compound, space group, system, method, remark, result
Ti2CN, R-3m, pH: 1, "a Pourbaix diagram (r²SCAN, with tabulated energies of ions and oxides)", -, "Pourbaix decomposition energy at pH 1 and 0.3 V 1.71 eV/atom; fraction of non-O, non-H atoms dissolved or released as gas at pH 1 and 0.3 V 100 %; PBR based on oxygen-containing solid products (pH 1, 0.3 V) 0.0"
orthorhombic FeZn₂, #63, -, r²SCAN, -, heat of formation -0.02 eV/atom
rhombohedral In₆Sn₇, #166, (101̄1) slab, RPBE, -, specific surface energy 0.22 J/m2
rhombohedral Ag₂TiTeO₆, #146, -, r²SCAN, -, average volume per atom 13.2 A^3/atom
monoclinic AgGa₁₅Ge₄Sb₈Te₄, #8, -, r²SCAN+rVV10, -, average volume per atom 27.4 A^3/atom
trigonal V₂Os₃Al, #164, "neutral missing aluminum atom (Va_{Al}), Al-rich", r²SCAN, -, E_form 2.54 eV
forsterite (Mg2SiO4), Pnma, Fe on Si's site, "the study of a defect (r²SCAN, along one configuration coordinate)", -, FWHM of the defect emission band at 300 K 0.78 eV; defect Huang-Rhys factor S 15.2
rhombohedral Ca₂Al₃Ge, #166, -, r²SCAN, -, computed bandgap 0.00 eV
RbCaAs, P4/nmm, "(001) surface, slab: large", RPBE, relaxed again to a volume 9% larger than its try's, ΔE_O (RPBE) 0.17 eV
hexagonal niobium(II) sulfide (NbS), #187, (101̄0) slab, RPBE, "on the Nb side of (10−10), next to Nb", dissociative adsorption barrier of gas-phase CH₄ (RPBE) 0.81 eV; RPBE transition-state energy for CH₄ dissociation 0.81 eV; DFT-RPBE energy of side-by-side CH₄ dissociation products -0.21 eV
monoclinic Th₂CI₃, #12, (101̄) slab, r²SCAN+D4, -, specific surface energy 0.15 J/m2
orthorhombic perovskite terbium orthoferrite, -, (100) slab, "band alignment (HSE06, as a correction to r²SCAN+U+rVV10)", about 0.7 eV more on a face of like energy; 4f levels left out, HSE06 conduction band offset relative to CdTe for the most stable surface 0.93 eV